DFT results

Compound & Space group & System & Functional & Result & lab value \\
\hline
Nd2ZnTiO6 & P4/mmm & at a pressure of 15 GPa & GGA-PBEsol & calculated band gap 0.00 eV & - \\
zircon-type ScPO4 & - & biaxially strained by +0.5% in the (001) plane & PET-OMat-S (machine-learned potential) & volume 10.9 Å³/atom & unstrained ScPO4 (I41/amd): volume = 10.50 Å³/atom (diffraction) \\
GeSb2Se2Te2 & R3m & - & rev-vdW-DF2 & lattice constant a 4.159 Å; lattice constant c 39.99 Å; density 6.066 g/cm³; mean distance to the nearest neighbour 2.878 Å & - \\
Tl2CsScF6 & I4/m & at 8 GPa & r²SCAN0 & calculated smallest direct gap 5.865 eV & - \\